Compound; Space group; System; Functional; Remark; Result; lab value
InGaAl2O6; R3m, rhombohedral; -; r2SCAN meta-GGA; -; static permittivity 13.3; -
Rb2SrSnS4; I-42m, tetragonal; -; SevenNet-0+D3(BJ) (machine-learned potential); -; "elastic constant C11 42.08 GPa; elastic constant C12 6.31 GPa; elastic constant C13 11.47 GPa; elastic constant C33 61.26 GPa; elastic constant C44 -1.65 GPa"; -
scheelite-type ScVO4; I41/a, tetragonal; +1.5% biaxial strain in the (001) plane; r2SCAN meta-GGA; without LO-TO splitting; top optical phonon 824 cm-1; unstrained ScVO4 (I41/a): highest zone-centre phonon = 826.1 cm⁻¹ (powder, Raman)
LiSrP; P4/nmm, tetragonal; -; GAM; -; volume 22.1 Å³/atom; -
Sn6AsP5; Cm, monoclinic; -; SCAN+rVV10; -; energy of formation 0.05 eV/atom; -
OsPt5; Cmmm, orthorhombic; -; PET-OMat-S (machine-learned potential); -; "shear modulus (Hill average) 85.67 GPa; Young's modulus (Hill average) 230.8 GPa; Poisson's ratio (Hill average) 0.347; longitudinal speed of sound in a polycrystal 4.175 km/s; transverse speed of sound in a polycrystal 2.021 km/s; elastic Debye temperature 271.9 K"; -
In2GaAlN4; R3m, rhombohedral; -; SevenNet-l3i5 (machine-learned potential); -; volume 13.6 Å³/atom; -
ZrRhNiGa; F-43m, cubic; -; DFT-LDA; -; energy of formation -0.68 eV/atom; -
BiSeCl; P3m1; -; PET-OMat-S+D3(BJ) (machine-learned potential); -; energy of formation -0.78 eV/atom; -
Sc2N; I41/amd, tetragonal; -; GGA-PBEsol; -; "lowest optical phonon at the zone centre (negative if imaginary) 202.4 cm⁻¹; resistivity from phonons at 300 K (in the basal plane) 87.61 μΩ cm; resistivity from phonons at 300 K (along c) 58.35 μΩ cm; electron-phonon coupling constant λ 0.606; electrons' mean free path at 300 K 2.581 nm"; -
ilmenite-type ZnSnO3; R-3; +3.6% uniaxial strain along [0001]; TM; -; calculated band gap 1.69 eV; unstrained ZnSnO3 (R-3): optical gap = 3.7 eV (at an unstated temperature, by optical absorption)
RuIn3; P42/mnm, tetragonal; +2.4% uniaxial strain along [110], other dimensions held; GGA-PBEsol; -; lowest optical phonon at the zone centre (negative if imaginary) 47.87 cm⁻¹; -
MoRu2RhAl2; P4mm, tetragonal; -; HSE06 hybrid DFT; -; energy of formation -0.68 eV/atom; -
CuInSn; P4/nmm; -; GGA-PBEsol; -; bulk modulus 71 GPa; -
Ti3WN2; Imma, orthorhombic; -; vdW-DF3-opt2; -; density of states within about 0.4 eV of the Fermi level 0.633 states/eV per atom; -
4H-Ag; P63/mmc, hexagonal; +2.4% uniaxial strain along [11-20], other dimensions held; HSE06 hybrid DFT; without LO-TO splitting; top optical phonon 144 cm-1; -
Y2Si2O7; Fd-3m; -; r2SCAN+rVV10; -; hole mass (harmonic mean over directions) 1.476 m_e; -
InGa3AlAs2Sb3; Cm; at 1.5 GPa; r2SCAN meta-GGA; without LO-TO splitting; top optical phonon 336 cm-1; -
Hf4InGa; C2/m, monoclinic; -; optB88-vdW; -; density of states within about 0.2 eV of the Fermi level 0.598 states/eV per atom; -
Sc6Bi2SbS3; C2/m, monoclinic; -1.6% uniaxial strain along [010]; GGA-PBEsol; without LO-TO splitting; top optical phonon 321 cm-1; -
ZnSiAs2; R3m, rhombohedral; +1% biaxial strain in the (11-20) plane; HSE06 hybrid DFT; -; volume 22.3 Å³/atom; -
MgLu3Y2; P4/mmm, tetragonal; on the lattice of MgLa3Y2; PBEsol+SOC; -; density of states within about 0.2 eV of the Fermi level 1.554 states/eV per atom; -
CaZn2Al2; Fmmm, orthorhombic; -; GGA-PBEsol; -; calculated band gap 0.00 eV; -
NbAl; Fd-3m; -; HSE12; -; lowest optical phonon at the zone centre (negative if imaginary) 217.4 cm⁻¹; -
H3S2; P1, triclinic; at 1.5 GPa; HSE06+D3; -; volume 14.0 Å³/atom; -
ZrSSe; P21/m, monoclinic; +1.5% biaxial strain in the (100) plane; PET-OMAD-S+D3(BJ) (machine-learned potential); -; volume 22.1 Å³/atom; -
Heusler Co2MnGa; Fm-3m; -; DFT-LDA; -; "density of states within about 0.2 eV of the Fermi level 0.524 states/eV per atom; mean Fermi velocity 1.934 10⁵ m/s; spin polarisation near the Fermi level 84.91 %; largest spin moment on one atom 2.509 μB"; ordered moment = 3 μB (L21, for Mn)
Zr5C; R-3m, rhombohedral; -; r2SCAN meta-GGA; -; bulk modulus 102 GPa; -
HfNb2V3N6; P312, trigonal; -; GGA-PBEsol; -; lowest optical phonon at the zone centre (negative if imaginary) 151.3 cm⁻¹; -
hexagonal ZnS; -; -1.6% uniaxial strain along [11-20]; DD-RSH-CAM; -; calculated smallest direct gap 3.967 eV; unstrained ZnS (2H, P63mc): band gap = 3.91 eV (2 K, gap at Gamma)
NbPO5; P4/nmm, tetragonal; -0.8% biaxial strain in the (100) plane; SevenNet-0+D3(BJ) (machine-learned potential); -; volume 12.2 Å³/atom; unstrained NbPO5 (P4/n): volume = 11.97 Å³/atom (diffraction)
Cd3HgS2Se2; R3m, rhombohedral; +2% biaxial strain in the (10-10) plane; r2SCAN meta-GGA; -; calculated smallest direct gap 0.476 eV; -